Calculated properties

orthorhombic Be2SiS2Cl4 (Ibam, #72) by DFT (r2SCAN) => bulk modulus 9 GPa
monoclinic BaSiBO4F (P21/c, #14) by DFT (r2SCAN) => bulk modulus 77 GPa
NaIr5Zn2Al2As (I4/mmm) by DFT (r2SCAN) => elongation of the equilibrium shape 1, flatness of the equilibrium shape 6.28, share of the equilibrium shape on its main form of face 77 %, mean surface energy of the equilibrium shape 0.62 J/m², formation energy of a 5 nm particle -0.461 eV per atom, sphericity of the equilibrium shape 0.55
Na2Ge(OH)6 (R-3) by hybrid DFT (HSE06) => calculated band gap 6.27 eV
orthorhombic YZn2 (Imma, #74) by DFT (r2SCAN) => energy of formation -0.45 eV/atom; vs measured: formation enthalpy -143.8 kJ/mol (powder, 298 K, zinc vapour pressure by dew point)
SrCaPd (Pnma), (201) surface by DFT (r2SCAN) => work function 2.66 eV
hexagonal La2O3 (P-3m1), (0001) surface by DFT (r2SCAN) => adsorption energy of whole H2 in r2SCAN -0.06 eV
triclinic Sr16PbBi7PtSc7O48 (P-1, #2) by r²SCANh => calculated band gap 2.03 eV
orthorhombic AcAl3 (Cmcm, #63), (131) face by DFT (r2SCAN) => surface energy 0.95 J/m2
tetragonal ordered ZnSn0.5Si0.5P2 (I-4, #82) by DFT (r2SCAN) => bulk modulus 82 GPa
LiTaWO6 (P-421m) by DFT (r2SCAN) => shear modulus 72 GPa, Young's modulus 180 GPa
tetragonal Nb2O5 (I-4m2, #119) by DFT (r2SCAN) => energy of formation -2.84 eV/atom; vs measured: Nb2O5 (phase not stated): formation enthalpy -1940 kJ/mol (298 K)
monoclinic Bi2Po (P21/m, #11) by r²SCAN+rVV10 => density 8.88 g/cm³, energy above competing phases 146 meV/atom, cohesive energy 2.47 eV/atom, states at Fermi level 0.17 per eV per atom
NaYPd6B (F-43m) by DFT (r2SCAN) => volume 15.5 Å³/atom
trigonal Ni2Ga2Ge (P3m1, #156), (10-10) face, without spin polarization by DFT (r2SCAN) => surface energy 1.17 J/m2
trigonal CaC2 (P-3m1, #164) by r²SCAN+rVV10 => energy of formation -0.05 eV/atom; vs measured: CaC2 (C11, I4/mmm): formation enthalpy -59.8 kJ/mol, or -0.207 eV/atom (298 K)
K4Ba8SbAs3O4 (Pm), (121) surface by r²SCAN+rVV10 => semilocal ionisation energy 1.90 eV, semilocal electron affinity 1.01 eV
La4Ir9B2 (P-3m1), (10-12) surface by r²SCAN+rVV10 => surface energy 2.19 J/m2
tetragonal Hf5Ge4 (P41212, #92) by DFT (r2SCAN) => volume 18.6 Å³/atom
NaLi2Ti2Ga3 (P4/nmm), no spin by r²SCAN+rVV10 => energy of formation -0.34 eV/atom
cubic Pt6CuTe (Fm-3m, #225) by r²SCAN+rVV10 => density 18.22 g/cm³, energy above competing phases 197 meV/atom, cohesive energy 5.39 eV/atom, states at Fermi level 0.99 per eV per atom
orthorhombic Nb3WIr2Pt6 (Pmm2, #25) by DFT (r2SCAN) => shear modulus 126 GPa, Young's modulus 330 GPa
orthorhombic CsSc20S22 (Pmm2, #25) by r²SCAN+rVV10 => mean surface energy of the equilibrium shape 0.55 J/m², share of the equilibrium shape on its main form of face 63 %, flatness of the equilibrium shape 3.13, elongation of the equilibrium shape 1, sphericity of the equilibrium shape 0.70, formation energy of a 5 nm particle -2.002 eV per atom
orthorhombic RaHfN2 (Pbca, #61) by DFT (r2SCAN) => volume 20.0 Å³/atom
orthorhombic VRu3Ir2 (Cmcm, #63), (010) face by DFT (r2SCAN) => work function 4.93 eV
tetragonal NiBe3 (I4/mmm, #139) by DFT (r2SCAN) => volume 8.3 Å³/atom
cubic WAl12 (Im-3, #204) by DFT-PBEsol => volume 16.5 Å³/atom
Ba2HfSnS6 (P21/c) by r²SCAN+rVV10 => energy of formation -1.76 eV/atom
orthorhombic CuSiB6 (Cmce, #64) by DFT (r2SCAN) => volume 8.9 Å³/atom
rhombohedral Lu2Mg2NiCuBi4 (R3m, #160) by HSE06+D3 => calculated band gap 0.00 eV
monoclinic CdP2H (P2/c, #13) by DFT (r2SCAN) => energy above competing phases 38 meV/atom
tetragonal AcCuSb2 (I4/mmm, #139), (101) face by DFT-PBEsol => work function 4.16 eV